DFT results

| formula | space group | case | experiment | functional | remark | result |
|---|---|---|---|---|---|---|
| Ca$_3$La$_3$Rh$_3$PdPt$_2$ | C2, no. 5 | - | - | DFT-HSE06 | - | near-Fermi-level density of states (DOS, window half-width ≈ 0.4 eV) 0.261 states/eV per atom; energy relative to the composition-weighted average of CaLaRhPt and CaLaRhPd in their Amm2 forms -1.992 meV per atom |
| BeCd$_4$S$_2$Se$_3$ | Imm2, no. 44 | - | - | PET-OMat-S (machine-learned potential) | without LO-TO splitting | top zone-centre optical mode 465 cm⁻¹ |
| Na2HfO3 | C2/c | - | - | AM05+U | - | average electron effective mass 0.51 m₀ |
| SiSe$_2$ | Ibam, no. 72 | P = 2 GPa | - | DFT (LDA) | doubtful: it relaxed to a cell whose proportions differ from the given one's by over 8% | lowest optical-branch frequency at the BZ center (negative for an imaginary mode) 68.57 cm⁻¹ |
| YZn$_3$Al$_2$ | P6/mmm, no. 191 | - | - | PET-OMat-S (machine-learned potential) | - | volume per atom 17.9 Å3/atom |
| gamma-Si$_3$N$_4$ | - | +4.5% uniaxial deformation along [111] | - | PET-OMat-S (machine-learned potential) | - | strain energy E$_s$ 35.61 meV per atom; uniaxial normal stress (compression negative) 29.16 GPa |
| HfMgB$_4$ | P6/mmm, no. 191 | 2/2 superlattice | - | HSE12s | - | near-Fermi-level density of states (DOS, window half-width ≈ 0.4 eV) 0.117 states/eV per atom |
| Na$_2$CdZn$_3$AlGaS$_8$ | P1, no. 1 | - | - | DFT-r2SCAN | - | static dielectric constant 7.8 |
| MgLaCuP$_2$ | P3m1, no. 156 | - | - | OFR2 | - | average electron effective mass 0.51 m₀ |
| Sc6WO12 | R-3 | +1.8% shear strain between [1-100] and [0001] | - | TPSSh | - | calculated lowest direct band-gap energy E$_{dir}$ 4.389 eV |
| hexagonal ZnS | - | uniaxial [1-100] strain of +2.25%, laterally clamped | unstrained ZnS (2H, P63mc): band gap 3.91 eV (2 K, gap at Gamma) | DFT-r2SCAN | - | calculated band-gap energy 2.66 eV |
| CuMgZnAlS$_4$ | I-4, no. 82 | - | - | optB88-vdW | - | enthalpy of formation -1.16 eV per atom |
| La$_2$WN$_4$ | Fddd, no. 70 | - | - | DFT-r2SCAN | - | enthalpy of formation -1.41 eV per atom |
| SrHg$_2$Ga$_2$ | I4/mmm, no. 139 | - | - | DFT-HSE06 | - | near-Fermi-level density of states (DOS, window half-width ≈ 0.2 eV) 0.371 states/eV per atom |
| BiSeI | P2$_1$/m, no. 11 | - | BiSeI (Pnma): volume 32.34 Å³/atom (293 K, diffraction) | DFT (LDA) | - | volume per atom 33.7 Å3/atom |
| TaAl | P2$_1$/m, no. 11 | - | - | HSEsol | - | near-Fermi-level density of states (DOS, window half-width ≈ 0.2 eV) 0.349 states/eV per atom; mean carrier speed at the Fermi energy 5.431 10⁵ m/s |